Computed values

Formula & Space group & Case & Theory & Remark & Result & observed \\
\hline
magnesium titanium trioxide (MgTiO$_3$) & - & sheet & PBEsol & - & ionization energy 5.2 eV & - \\
ordered GaP$_{0.75}$Sb$_{0.25}$ & Amm2 & - & PBE & - & lattice constant a 4.014 Å; lattice constant b 8.052 Å; lattice constant c 11.39 Å; density 4.452 g/cm³; mean distance to the nearest neighbour 2.421 Å & - \\
In$_2$Ga$_2$AlSb$_5$ & Imm2 & under biaxial strain of +3% in the (001) plane, other dimensions fixed & PBE+D3(BJ) & doubtful & energy relative to the unstrained cell 17.36 meV/atom & - \\
AuInZr2O6 & Pmm2 & - & PBEsol & - & volume 13 Å³/atom & - \\
Mn$_2$OSe & I-4m2 & - & LDA & not the ground state & calculated band gap 0.0 eV & - \\
Li$_2$MgMn$_3$O$_8$ & R-3m & - & PBE & - & net moment 0.6 μB/atom & Li2MgMn3O8 (P4332): net moment = 0.643 μB/atom (roughly, at 1.8 K, by magnetisation measurements, on a polycrystal) \\
B2 TiCo & - & ε_[111] = -1.5%, uniaxial & PBE & doubtful & volume 13 Å³/atom & - \\
MoPt$_2$ & Immm & strained +3% in shear between [001] and [010] & CHGNet 0.3.0 (machine-learned potential) & - & energy relative to the unstrained cell 1.191 meV/atom; shear stress 0.998 GPa & - \\
Li$_2$SrHfGe$_2$ & P-62m & - & PBE & - & lowest optical phonon at the zone centre (negative if imaginary) 42.94 cm⁻¹ & - \\
CaFCl & P6$_3$/mmc & - & r2SCAN & - & lowest optical phonon at the zone centre (negative if imaginary) 82.88 cm⁻¹; mean electronic relative permittivity 2.793; long-wavelength refractive index (mean over directions) 1.671; birefringence (extraordinary less ordinary index) -0.016 & CaFCl (phase not stated): refractive index = 1.668 (at 589 nm, middle principal value) \\
Ga2Al4N3Sb3 & P3m1 & at 1.5 GPa & r2SCAN & - & density of states within about 0.4 eV of the Fermi level 0.262 states/eV per atom & - \\
LiCoSbO$_4$ & Imma & - & PBE+U & - & lattice constant a 6.027 Å; lattice constant b 6.195 Å; lattice constant c 8.830 Å & - \\
Ti$_8$CN$_3$ & C222 & (001) plane strained biaxially by +2.4% & PET-MAD-S 1.6 (machine-learned potential) & - & energy relative to the unstrained cell 13.74 meV/atom; mean in-plane stress, positive in tension 7.034 GPa & - \\
Ta$_5$CAs$_4$ & R-3m & under 3 GPa pressure & PBEsol & - & density of states within about 0.2 eV of the Fermi level 0.658 states/eV per atom & - \\
Y$_3$GaC & Pm-3m & - & SevenNet-l3i5 (machine-learned potential) & - & energy of formation -0.5 eV/atom & - \\
AgCuSn$_8$ & C222 & - & AM05 & - & volume 24 Å³/atom & - \\